Calculated properties

AgMoRb2Cl6 in #225, Se(Cl), on 1 of 18 sublattice sites
functional: GGA-PBE
theoretical widest band gap in the vicinity of the Fermi level: 0.570 eV
theoretical energy separation between the highest filled and lowest empty states: 0.000 eV

CdCuAl4O8 in F-43m
functional: SevenNet-0 (machine-learned potential)
average volume per atom: 10.3 Å3/atom

stannite ZnCu2GeS4 in #121
functional: r²SCAN
lattice parameter along the a axis: 5.281 Å
cell length c: 10.62 Å
expt.: a = 5.342, c = 10.513 Å (stannite, 300 K)

Zn2PBr in #156, As(P), on 1 of 9 sublattice sites
functional: r2SCAN0
theoretical widest band gap in the vicinity of the Fermi level: 1.755 eV
theoretical energy separation between the highest filled and lowest empty states: 1.755 eV

AgSb in #123
functional: r²SCAN
remark: doubtful: the cell and its end members may not have kept one structure
enthalpy of mixing ΔH_mix with respect to pure Fm-3m silver and Fm-3m antimony: -3.549 meV atom⁻¹

Al3Ga2P5 in #8, neutral V(P) (site 4 of 5), simulation box of 30 atoms
functional: LDA
remark: doubtful: the moment doesn't fit the electron count, so bands are partly filled on this k-mesh
net spin magnetisation per cell: 0.773 μB
largest local magnetic moment (spin contribution): 0.107 μB

Cd2MgCl6 in #162, 2D form, 2-layer slab
functional: GLLB-SC
theoretical minimum direct energy gap: 6.649 eV

C49 TiSi2 in Cmcm, (001) surface, 8.9 Å film
functional: GGA-PBEsol
workfunction: 4.55 eV
expt.: TiSi2 (Fddd): work function = 3.95 eV

MoCrO5S in Pm
functional: GGA-PBE
remark: doubtful
hole eff. mass (directional harmonic avg.): 2.201 m_e

AlF3 in Pm-3m
functional: AM05
average volume per atom: 11.8 Å3/atom
expt.: AlF3 (R-3c): volume = 10.92 Å³/atom (diffraction)

TiBaO3 in #221
functional: HSE
theoretical bandgap energy: 3.35 eV
expt.: band gap = 3.41 eV (thermal gap from high-temperature equilibrium conductivity (above 600 C), conductivity minimum vs PO2)

CdAgLi2, (100) slab, slab thickness ca. 11 Å, Miller indices {110} referred to the underlying cubic lattice
functional: GGA-PBE
workfunction: 3.45 eV

GaInAsSb in #160, Sn(As), +1.5% biaxial strain in the (0001) plane (indexed on the ordered cell), 1 in 7
functional: LDA
DOS within ~0.4 eV of EF: 0.160 states/eV per atom

In2AlF9 in #164
functional: GGA-PBEsol
heat of formation: -2.84 eV per atom

InSc3N4 in #12, Al(In), on 1 of 6 sublattice sites
functional: GGA-PBE
lattice parameter along the a axis: 13.99 Å
b lattice parameter: 3.219 Å
cell length c: 10.59 Å
average of the 6 shortest interatomic distances from the doping site: 2.180 Å
change in average atomic volume: -1.494 %

geikielite (TiMgO3) in #148, (0001) slab, 4.7 Å thick layer
functional: GGA-PBE
theoretical minimum direct energy gap: 2.349 eV
expt.: bulk TiMgO3 (geikielite, R-3): band gap = 3.7 eV